| Formula | Space group | System | Functional | Remark | Result | lab value |
|---|---|---|---|---|---|---|
| C$_{6}$H$_{8}$Cl$_{4}$Hg$_{2}$N$_{2}$ | P-1, no. 2 | - | PET-MAD-S 1.6+D3(BJ) (machine-learned potential) | - | K$_{0}$ 13 GPa | - |
| CBrN | Pmmn | +1.6% biaxial strain in the (010) plane, other dimensions held | PBEsol+D3(BJ) | - | calculated band gap 5.50 eV | - |
| C$_{6}$N$_{6}$Se$_{3}$ | P2$_{1}$/m, no. 11 | - | rVV10 | - | volume per atom 16.1 Å^3/atom | C6N6Se3 (Pbca): volume = 20.38 Å³/atom (diffraction) |
| alpha-quartz germanium(IV) oxide | P3$_{1}$21, no. 152 | under uniaxial strain of -0.75% in the [1-100] direction | HSE06 | - | CBM effective mass 0.42 mₑ | - |
| Xe (xenon) | P6$_{3}$/mmc, no. 194 | external pressure of 1.5 GPa | PET-OMat-S+D3(BJ) (machine-learned potential) | - | volume per atom 47.4 Å^3/atom | - |
| Cr$_{6}$FeCo$_{5}$ intermetallic | Immm, no. 71 | - | r2SCAN | - | calculated band gap 0.00 eV | - |
| PdAu$_{5}$Ni$_{4}$ intermetallic | Cmmm, no. 65 | - | PBEsol+DMFT | - | largest long-lived d-shell local moment in the paramagnetic state 0.549 μB; highest instantaneous on-site magnetic moment of the d electrons 1.026 μB; ratio of the quasiparticle effective mass to the band mass 3.307 | - |
| Mn4N | Pm-3m | +1.6% uniaxial strain along [111] | PBEsol | doubtful | calculated band gap 0.00 eV | - |
| CoNi4Al5 | P3m1 | -3.6% biaxial strain in the (0001) plane, other dimensions held | HSE06 | - | magnetization M 0.23 Bohr magnetons per atom | - |
| molybdenum tin carbide MoSn$_{4}$C$_{5}$ | P3m1, no. 156 | - | r2SCAN+SOC | - | D(E) averaged from about 0.2 eV below to about 0.2 eV above E$_{F}$ 0.249 states/eV per atom | - |
| CH7F5N6O2S | P-1 | at 1 GPa | r2SCAN+D3(BJ) | - | maximum first-shell O–neighbour separation r$_{max}$ 1.256 Å; volumetric change -5.438 % | - |
| CdPd$_{5}$AlGa intermetallic | I4mm, no. 107 | - | PET-OMat-S (machine-learned potential) | - | shear modulus (VRH average) 45.67 GPa; Hill-averaged Young's modulus 122.9 GPa; stiffness matrix element C11 183.1 GPa; stiffness matrix element C12 94.67 GPa; stiffness matrix element C13 117.0 GPa; stiffness matrix element C33 174.5 GPa | - |
| manganese nickel molybdenum oxide Mn$_{2}$NiMoO$_{6}$ | R3, no. 146 | external pressure of 2 GPa | r2SCAN | doubtful | volumetric change -1.035 % | - |
| SnCu$_{2}$S$_{2}$Se | Cmc2$_{1}$, no. 36 | - | BEEF-vdW | - | volume per atom 22.3 Å^3/atom | - |
| Ba4PtSI2 | P2/m | - | mBEEF | - | D(E) averaged from about 0.2 eV below to about 0.2 eV above E$_{F}$ 0.613 states/eV per atom | - |
| Hf4Pt4TlInSb2 | I-4 | - | PBEsol | - | hole effective mass (harmonic mean over directions) 0.411 mₑ | - |